{"formula": "GaAl2Sb3", "sg": "P3m1", "xc": "GW (G0W0 from PBE)", "calculated direct band gap [eV]": 1.006}
{"formula": "beta-germanium(II) telluride", "case": "(001) plane strained biaxially by -3%", "xc": "DFT-PBE", "volume [Å³/atom]": 26.0, "experiment": "unstrained GeTe (Fm-3m): volume = 27.16 Å³/atom (diffraction)"}
{"formula": "trigonal Mg2Zn2S3Se", "sg": "No. 156", "xc": "GLLB-SC", "CBM effective mass [m_0]": 0.23}
{"formula": "rhombohedral ordered GaP0.5As0.5", "sg": "No. 166", "case": "at the lattice parameters of Al2PAs", "xc": "DFT-PBEsol", "mean nearest-neighbour (NN) spacing [Å]": 2.543, "Ga-site bond length averaged over the 6 nearest neighbours [Å]": 2.575}